Computed values

Calculations on a (100) film of In8Al (about 10 Å thick, with Cd for the outermost In) with GAM yield an average DOS within approximately ±0.2 eV of the Fermi level of 0.420 states/eV per atom.
Calculations on the Zr_Sr defect (site 3 of 3) in Sr3CaRu2O9 (space group P21/c) (1 out of 12) with PBEsol+SOC (remark: not the ground state; doubtful: the moment doesn't fit the electron count, so bands are partly filled on this k-mesh) yield a net spin magnetic moment per cell of 18.93 Bohr magnetons, a largest atomic spin magnetic moment of 1.778 Bohr magnetons and a maximum absolute local orbital moment of 0.056 Bohr magnetons.
Calculations on Sr2ZnPBi(100) (space group Cmc21) (film thickness 8.8 Å) with DFT-LDA (remark: doubtful: it includes the strain energy of another functional's geometry) yield a surface formation energy of 0.70 J/m².
With DFT (PBEsol), we obtain for the (110) surface plane of LuPo (lutetium polonide) (space group Fm-3m) (film thickness 6.5 Å) (remark: doubtful) an average DOS within approximately ±0.2 eV of the Fermi level of 0.813 states/eV per atom.
Calculations on the (10-11) surface of RuRh (space group P-3m1) (9.0 Å film) with MACE-MPA-0 (machine-learned potential) yield a surface formation energy of 3.00 J/m².
Calculations on the (10-10) surface of Al2O3 (space group P63/mmc) (7.8 Å film) with DFT-LDA yield an ionization energy of 6.59 eV.
Calculations on the Si_P defect (site 2 of 3) in Al6AsP5 (space group Cm) (1 out of 15) with PET-OMat-S (machine-learned potential) yield a substitutional energy of 2.33 eV.
With r2SCAN meta-GGA, we obtain for MgYbGa4 (space group P-6m2) a lattice parameter a of 4.355 Å and a length of lattice vector c of 6.916 Å.
With r2SCAN+SOC, we obtain for the Lu_Nb defect in Nb4O5 (space group P42/nmc) (1 out of 16) (remark: doubtful: it includes the strain energy of another functional's geometry) a substitutional energy of -1.38 eV.
Calculations on Bi substituting for Zr in Co2ZrSi2 (space group I4/mmm) (1 in 5) with optB88-vdW yield an average DOS within approximately ±0.4 eV of the Fermi level of 0.607 states/eV per atom.
Calculations on Cu substituting for Mg in Mg2PdZn5 (space group I4/mmm) (1 in 8) with r2SCAN+rVV10 (remark: doubtful: the k-mesh, or the interpolation on it, may be too coarse) yield a substitutional energy of 0.05 eV.
With HISS+SOC, we obtain for a (010) film of Li2TlCl3 (about 8 Å thick (on the ordered crystal's own axes), with In for the outermost Tl) an ionization energy of 7.11 eV.
With r2SCAN meta-GGA, we obtain for TiNbSb (space group I4mm) an average DOS within approximately ±0.2 eV of the Fermi level of 0.556 states/eV per atom and a mean Fermi velocity ⟨vF⟩ of 3.910 10⁵ m/s.
With r2SCAN meta-GGA, we obtain for the neutral H_i defect in Al8P6AsSb (space group Amm2) (supercell size: 32 atoms) a greatest distance moved by any host atom of 0.650 Å.
Calculations on the neutral Vac_S defect in CdHgS2 (space group I-42d) (32-atom supercell, referenced to the pure elements) with DFT-LDA (remark: doubtful: it includes the strain energy of another functional's geometry) yield a formation enthalpy of 2.36 eV.
With DFT (PBEsol), we obtain for Co2P2O7 (space group C2/m) a volume per atom of 10.6 Å^3/atom. Experimentally, it has a volume of 11.36 Å³/atom (298 K, diffraction).
With TM, we obtain for the Mn_Ag defect (site 1 of 2) in Ag2GaSnSe4 (space group I-4) (1 out of 10) an average DOS within approximately ±0.4 eV of the Fermi level of 0.229 states/eV per atom, a spin polarization around the Fermi energy of 16.96 %, a net spin magnetic moment per cell of 3.104 Bohr magnetons and a largest atomic spin magnetic moment of 4.078 Bohr magnetons.
Calculations on Sb2STe2 (space group P2/m) with PET-OMat-S+D3(BJ) (machine-learned potential) yield a bulk modulus B0 of 33 GPa.
Calculations on CaIrSn3(100) (space group I4mm) (film thickness 9.5 Å) with DFT (PBEsol) yield an average DOS within approximately ±0.2 eV of the Fermi level of 0.502 states/eV per atom.
With r2SCAN+D3(BJ), we obtain for a two-dimensional structure of V2Sn2S3Se5 (space group Cm) (1-layer) (remark: doubtful) a work function of 6.00 eV.
With MACE-MPA-0 (machine-learned potential), we obtain for Mg3PdAl3SnGe (space group P-6) a Voigt–Reuss–Hill shear modulus of 25.83 GPa, a polycrystalline Young's modulus (Hill) of 68.87 GPa, a highest Γ-point phonon frequency of the simulation cell of 293.4 cm⁻¹, an energy relative to the composition-weighted average of Mg3PdAl3Ge2 and Mg3PdAl3Sn2 in their P-62m forms of 5.423 meV per atom, a Poisson's ratio (Hill) of 0.333 and a vL (polycrystal) of 4.874 km/s.
With HSE06 hybrid DFT, we obtain for the neutral Vac_Mg defect in MgLa2InN (space group P4/mmm) (30-atom supercell, referenced to the pure elements) (remark: doubtful: it includes the strain energy of another functional's geometry) a formation enthalpy of 1.44 eV.
Calculations on MgYNi2Si2(11-20) (space group P-3m1) (film thickness 6.0 Å) with BLYP yield an average DOS within approximately ±0.2 eV of the Fermi level of 0.642 states/eV per atom.
Calculations on the Br_Se defect (3-fold site) in a sheet of As2Se3 (arsenic(III) selenide) (1 out of 27) with r2SCAN meta-GGA yield a computed largest gap near EF of 0.954 eV and a computed energy of the lowest unoccupied state relative to the highest occupied state of 0.000 eV.
With MACE-MPA-0 (machine-learned potential), we obtain for MgHf4TiNi6 (space group Imm2) a volume per atom of 15.6 Å^3/atom.
With HSE06 hybrid DFT, we obtain for the Fe_Pt defect (site 1 of 3) in Pt5Ag3 (space group Cm) (1 out of 20) an average DOS within approximately ±0.4 eV of the Fermi level of 0.478 states/eV per atom, a spin polarization around the Fermi energy of -12.43 %, a net spin magnetic moment per cell of 7.152 Bohr magnetons and a largest atomic spin magnetic moment of 3.825 Bohr magnetons.
With r2SCAN meta-GGA, we obtain for NaHClBr (space group Cm) a minimum distance between any two atoms of 1.421 Å.
With DSH, we obtain for Cu2CdSiSe2Te2 (space group C2) a computed largest gap near EF of 1.417 eV and a computed energy of the lowest unoccupied state relative to the highest occupied state of 1.417 eV.
Calculations on the neutral In_Ca defect in CaPdIn5 (space group P4/mmm) (28-atom supercell, referenced to the pure elements) with HSE06 hybrid DFT (remark: doubtful: it includes the strain energy of another functional's geometry) yield a formation enthalpy of 2.29 eV.
With SevenNet-0 (machine-learned potential), we obtain for HfCoGe (space group Pnma) a formation enthalpy of -0.71 eV per atom.
Calculations on the S_Se defect in Hf6PtSe2 (space group P31m) (1 out of 12) with HSE06 hybrid DFT (remark: doubtful: it includes the strain energy of another functional's geometry) yield a substitutional energy of -0.10 eV.
With r2SCAN+SOC, we obtain for the (110) surface of MgScPtAu (space group F-43m) (4.6 Å film) a surface formation energy of 1.20 J/m².